Calculated properties

Formula	Space group	Case	Method	Remark	Result	experiment
B2 NiMn	Pm-3m	-	PET-OMat-S (machine-learned potential)	-	G_VRH 49.12 GPa; VRH Young's modulus 133.8 GPa; elastic stiffness coefficient c11 184.2 GPa; elastic stiffness coefficient c12 149.9 GPa; elastic stiffness coefficient c13 151.7 GPa; elastic stiffness coefficient c33 182.8 GPa	-
ordered NiGe0.125Si0.875	R3	-	SevenNet-l3i5 (machine-learned potential)	-	G_VRH 28.86 GPa; VRH Young's modulus 82.04 GPa; elastic stiffness coefficient c11 227.2 GPa; elastic stiffness coefficient c12 152.6 GPa; elastic stiffness coefficient c13 154.7 GPa; elastic stiffness coefficient c33 190.0 GPa	-
caesium fluoride	P63/mmc	-	r2SCAN	-	G_VRH 5.02 GPa; VRH Young's modulus 13.86 GPa; energy difference ΔE vs. the rock salt (B1) structure 46.36 meV/atom; ν (Hill average) 0.382	CsF (NaCl structure, Fm-3m): shear modulus = 9.61 GPa (polycrystal, 298 K, Voigt-Reuss-Hill average of single-crystal constants, from single-crystal elastic constants), Young's modulus = 25.41 GPa (polycrystal, 298 K, Voigt-Reuss-Hill average of single-crystal constants, from single-crystal elastic constants), Poisson's ratio = 0.323 (polycrystal, 298 K, Voigt-Reuss-Hill average of single-crystal constants, from single-crystal elastic constants)
Ta4RuCo	P4/mmm	-	SevenNet-0 (machine-learned potential)	-	G_VRH 14.81 GPa; VRH Young's modulus 43.22 GPa; elastic stiffness coefficient c11 195.3 GPa; elastic stiffness coefficient c12 166.8 GPa; elastic stiffness coefficient c13 157.4 GPa; elastic stiffness coefficient c33 239.0 GPa	-
SnGeSi4N8	Pm	-	PET-OMAD-S (machine-learned potential)	-	G_VRH 77.55 GPa; VRH Young's modulus 201.9 GPa; ν (Hill average) 0.302; hardness (Vickers, empirical estimate) 11.71 GPa; longitudinal sound velocity vl (polycrystalline) 8.030 km s⁻¹; transverse acoustic velocity vT in polycrystalline form 4.279 km s⁻¹	-
Hg2CuMn	P4/mmm	-	MACE-MPA-0 (machine-learned potential)	-	G_VRH 20.53 GPa; VRH Young's modulus 56.90 GPa; elastic stiffness coefficient c11 98.91 GPa; elastic stiffness coefficient c12 71.02 GPa; elastic stiffness coefficient c13 79.10 GPa; elastic stiffness coefficient c33 92.44 GPa	-
WTaCN	Cm	-	PET-OMAD-S (machine-learned potential)	-	G_VRH 231.3 GPa; VRH Young's modulus 567.2 GPa; ν (Hill average) 0.226; longitudinal sound velocity vl (polycrystalline) 6.508 km s⁻¹; transverse acoustic velocity vT in polycrystalline form 3.872 km s⁻¹; Debye temperature from elastic constants 582.6 K	-
ZnBeS2	R-3m	-	SevenNet-0 (machine-learned potential)	-	G_VRH 36.76 GPa; VRH Young's modulus 95.93 GPa; elastic stiffness coefficient c11 170.3 GPa; elastic stiffness coefficient c12 38.38 GPa; elastic stiffness coefficient c13 34.13 GPa; elastic stiffness coefficient c33 183.8 GPa	-
AuNi2Sn	P-6m2	-	SevenNet-l3i5 (machine-learned potential)	-	G_VRH 22.71 GPa; VRH Young's modulus 64.67 GPa; elastic stiffness coefficient c11 166.1 GPa; elastic stiffness coefficient c12 151.1 GPa; elastic stiffness coefficient c13 113.1 GPa; elastic stiffness coefficient c33 188.2 GPa	-
AgLi2Ge	Fm-3m	-	PET-OMAD-S (machine-learned potential)	-	G_VRH 18.48 GPa; VRH Young's modulus 49.52 GPa; elastic stiffness coefficient c11 53.92 GPa; elastic stiffness coefficient c12 50.35 GPa; elastic stiffness coefficient c44 53.32 GPa; ν (Hill average) 0.340	-
chalcopyrite LISe	I-42d	-	PET-OMat-S (machine-learned potential)	-	G_VRH 13.41 GPa; VRH Young's modulus 35.14 GPa; elastic stiffness coefficient c11 40.57 GPa; elastic stiffness coefficient c12 23.30 GPa; elastic stiffness coefficient c13 26.66 GPa; elastic stiffness coefficient c33 44.69 GPa	-
GaSc3C	Pm-3m	-	PBEsol	-	G_VRH 91.13 GPa; VRH Young's modulus 213.5 GPa; elastic stiffness coefficient c11 249.4 GPa; elastic stiffness coefficient c12 37.73 GPa; elastic stiffness coefficient c44 82.46 GPa; ν (Hill average) 0.171	-
zinc-blende indium(III) phosphide	-	-	Vashishta (force field)	-	G_VRH 30.30 GPa; VRH Young's modulus 79.76 GPa; elastic stiffness coefficient c11 102.2 GPa; elastic stiffness coefficient c12 57.35 GPa; elastic stiffness coefficient c44 37.07 GPa	shear modulus = 34 GPa, Young's modulus = 86 GPa, C11 = 102.2 GPa (zinc-blende, single crystal, 298 K, average of three measurements, ultrasound velocity), C12 = 57.6 GPa (single crystal, 298 K), C44 = 46 GPa
ordered Ga0.5Al0.5N	R3m	-	PBE	-	G_VRH 110.8 GPa; VRH Young's modulus 276.5 GPa; elastic stiffness coefficient c11 366.2 GPa; elastic stiffness coefficient c12 108.0 GPa; elastic stiffness coefficient c13 74.68 GPa	-
rock-salt chromium mononitride	-	-	PET-OMat-S (machine-learned potential)	not the ground state	G_VRH 136.0 GPa; VRH Young's modulus 332.9 GPa; elastic stiffness coefficient c11 452.9 GPa; elastic stiffness coefficient c12 74.39 GPa; elastic stiffness coefficient c44 108.8 GPa; ν (Hill average) 0.223	Young's modulus = 400 GPa (B1-NaCl); CrN (Fm-3m): C11 = 540 GPa (film, X-ray diffraction strain analysis of a polycrystalline coating), Poisson's ratio = 0.22 (film)
AlTaTi2C2	P63/mmc	-	PET-OMat-S (machine-learned potential)	-	G_VRH 122.4 GPa; VRH Young's modulus 295.4 GPa; elastic stiffness coefficient c11 341.0 GPa; elastic stiffness coefficient c12 89.18 GPa; elastic stiffness coefficient c13 85.41 GPa; elastic stiffness coefficient c33 309.5 GPa	-
ReNiP	Pnma	-	PET-OMat-S (machine-learned potential)	-	G_VRH 103.8 GPa; VRH Young's modulus 273.9 GPa; ν (Hill average) 0.320; longitudinal sound velocity vl (polycrystalline) 5.573 km s⁻¹; transverse acoustic velocity vT in polycrystalline form 2.868 km s⁻¹; Debye temperature from elastic constants 416.4 K	-
In4NP2As	R3m	-	GFN1-xTB (tight binding)	-	G_VRH 15.76 GPa; VRH Young's modulus 43.52 GPa; elastic stiffness coefficient c11 90.80 GPa; elastic stiffness coefficient c12 46.97 GPa; elastic stiffness coefficient c13 42.07 GPa; elastic stiffness coefficient c33 102.0 GPa	-
ordered Ge0.75Sn0.25	P-6m2	-	PBEsol	-	G_VRH 35.99 GPa; VRH Young's modulus 89.88 GPa; elastic stiffness coefficient c11 109.9 GPa; elastic stiffness coefficient c12 39.00 GPa; elastic stiffness coefficient c13 27.62 GPa; elastic stiffness coefficient c33 128.5 GPa	-
cubic perovskite lead metastannate	-	-	LAK	-	G_VRH 92.13 GPa; VRH Young's modulus 234.1 GPa; elastic stiffness coefficient c11 294.4 GPa; elastic stiffness coefficient c12 107.7 GPa; elastic stiffness coefficient c44 91.32 GPa	-
hcp magnesium metal	P63/mmc	-	EAM (force field)	-	G_VRH 15.43 GPa; VRH Young's modulus 40.43 GPa; elastic stiffness coefficient c11 56.24 GPa; elastic stiffness coefficient c12 28.76 GPa; elastic stiffness coefficient c13 20.13 GPa; elastic stiffness coefficient c33 69.40 GPa	shear modulus = 16.5 GPa (298 K), Young's modulus = 45 GPa (soft), C11 = 59.28 GPa (hcp, single crystal, 298 K, adiabatic), C12 = 24.9 GPa (single crystal), C13 = 21.7 GPa (single crystal, 298 K, adiabatic, ultrasonic pulse), C33 = 61.7 GPa (experimental value quoted from the AIP Handbook)
Ti2CaBaO6	P4mm	-	rigid-ion Morse (force field)	doubtful: it relaxed to a cell whose proportions differ from the given one's by over 8%	G_VRH 86.89 GPa; VRH Young's modulus 222.5 GPa; elastic stiffness coefficient c11 316.4 GPa; elastic stiffness coefficient c12 62.16 GPa; elastic stiffness coefficient c13 126.7 GPa; elastic stiffness coefficient c33 254.1 GPa	-
ordered AlP0.4As0.6	R3m	-	PET-OMat-S (machine-learned potential)	-	G_VRH 42.51 GPa; VRH Young's modulus 106.8 GPa; elastic stiffness coefficient c11 136.8 GPa; elastic stiffness coefficient c12 44.81 GPa; elastic stiffness coefficient c13 36.17 GPa; elastic stiffness coefficient c33 147.5 GPa	-
wurtzite ZnS	P63mc	-	Stillinger-Weber (force field)	-	G_VRH 22.23 GPa; VRH Young's modulus 61.01 GPa; elastic stiffness coefficient c11 111.0 GPa; elastic stiffness coefficient c12 64.78 GPa; elastic stiffness coefficient c13 63.18 GPa; elastic stiffness coefficient c33 111.5 GPa	shear modulus = 33.3 GPa (single crystal), Young's modulus = 87.3 GPa (single crystal), C11 = 122 GPa (single crystal, ultrasonic), C12 = 59 GPa (single crystal, ultrasonic), C13 = 50.9 GPa, C33 = 140.8 GPa
ordered Ta0.5Nb0.5P	Imm2	-	r2SCAN	-	G_VRH 118.2 GPa; VRH Young's modulus 297.3 GPa; ν (Hill average) 0.257; longitudinal sound velocity vl (polycrystalline) 6.430 km s⁻¹; transverse acoustic velocity vT in polycrystalline form 3.675 km s⁻¹; Debye temperature from elastic constants 483.2 K	-
ZrHf2CN2	I4mm	-	MACE-MPA-0 (machine-learned potential)	-	G_VRH 168.6 GPa; VRH Young's modulus 420.2 GPa; elastic stiffness coefficient c11 503.9 GPa; elastic stiffness coefficient c12 191.2 GPa; elastic stiffness coefficient c13 144.0 GPa; elastic stiffness coefficient c33 518.2 GPa	-
Fe2BiScO6	C2/m	-	MACE-MPA-0 (machine-learned potential)	-	G_VRH 51.48 GPa; VRH Young's modulus 137.5 GPa; ν (Hill average) 0.336; longitudinal sound velocity vl (polycrystalline) 5.733 km s⁻¹; transverse acoustic velocity vT in polycrystalline form 2.850 km s⁻¹; Debye temperature from elastic constants 414.8 K	-
Zn3CaO4	P3m1	-	MACE-MPA-0 (machine-learned potential)	-	G_VRH 23.09 GPa; VRH Young's modulus 64.57 GPa; elastic stiffness coefficient c11 150.2 GPa; elastic stiffness coefficient c12 85.75 GPa; elastic stiffness coefficient c13 79.09 GPa; elastic stiffness coefficient c33 162.1 GPa	-
Ga2Cu2S3Se	C2	-	PET-OMAD-S+D3(BJ) (machine-learned potential)	-	G_VRH 31.88 GPa; VRH Young's modulus 85.18 GPa	-
ordered Ge0.5Si0.5O2	Cmmm	same cell size and shape as ZrSiO4	PBE	-	G_VRH 74.57 GPa; VRH Young's modulus 163.0 GPa	-
MnCo3	R-3m	-	PET-OMat-S (machine-learned potential)	-	G_VRH 62.10 GPa; VRH Young's modulus 164.4 GPa; elastic stiffness coefficient c11 306.8 GPa; elastic stiffness coefficient c12 135.2 GPa; elastic stiffness coefficient c13 71.81 GPa; elastic stiffness coefficient c33 248.6 GPa	-
Sn2Ir	Fm-3m	-	PET-OMAD-S (machine-learned potential)	-	G_VRH 34.76 GPa; VRH Young's modulus 95.08 GPa; elastic stiffness coefficient c11 173.7 GPa; elastic stiffness coefficient c12 92.58 GPa; elastic stiffness coefficient c44 31.35 GPa	-